barium fluorogermanate(11-20) surface in R-3m, terminated by 2 F over BaGeF2, from the bulk band edges | HSE06 | ionization potential (IP): 10.73 eV
PbSb2Te4 in R-3m, (10-14) surface, ending in half a plane of Pb over Te, from the bulk band edges | HSE06 | ionization potential (IP): 4.58 eV
InAlO3(10-10) surface in P63/mmc, terminated by AlO2 over In2O2, from the bulk band edges | HSE06 | ionization potential (IP): 6.95 eV
PrHo3S6(100) surface in P21/m, terminated by S over Ho and S, from the bulk band edges | HSE06 (remark: 4f levels left out) | ionization potential (IP): 5.79 eV
Sc3WO7 in C2221, (110) surface, ending in half a plane of O over 2 O and 2 Sc, from the bulk band edges | HSE06 | ionization potential (IP): 5.08 eV
Sr2RhO3(101) surface in Immm, terminated by Sr over O, from the bulk band edges | r2SCAN | ionization potential (IP): 2.01 eV
thallium bismuth ditelluride(10-14) surface in R-3m, terminated by Te over TlBi, from the bulk band edges | r²SCAN+rVV10 | ionization potential (IP): 4.68 eV
Ag2CdSiTeS3(110) surface in Cm, terminated by a half layer of Te over Ag, from the bulk band edges | HSE06 | ionization potential (IP): 6.21 eV
Sr6MnIn(BO3)6(1-12) surface in P-1, terminated by O over O, 2 O, B and Sr, from the bulk band edges | r²SCAN+U | ionization potential (IP): 5.39 eV
Ba2TiS4(10-1) surface in P21/m, terminated by Ba over S, from the bulk band edges | r²SCAN+rVV10 | ionization potential (IP): 4.64 eV
Bi2Cu2O2TeS(102) surface in P4mm, terminated by O over Cu and Te, from the bulk band edges | HSE06 | ionization potential (IP): 4.63 eV
caesium silver bismuth bromide double perovskite(100) surface, terminated by a half layer of Cs2Br2 over AgBiBr4, from the bulk band edges | r²SCAN+rVV10 | ionization potential (IP): 4.70 eV [expt.: Cs2AgBiBr6 (cubic double perovskite (elpasolite), Fm-3m): ionisation energy 6.22 eV (film, ultraviolet photoelectron spectroscopy)]
molybdenum dinitride(0001) surface in P63/mmc, terminated by N over Mo, from the bulk band edges | HSE06 | ionization potential (IP): 7.01 eV
olivine-type Mg2GeS4(121) surface, terminated by S over 2 S, from the bulk band edges | HSE06 | ionization potential (IP): 7.31 eV
CdAl4As4Se(01-120) surface in R3m, terminated by CdAl4As4 over Se, from the bulk band edges | r2SCAN | ionization potential (IP): 5.44 eV
antifluorite disodium telluride(110) surface, terminated by Na2Te over Na2Te, from the bulk band edges | r²SCAN+rVV10 | ionization potential (IP): 4.97 eV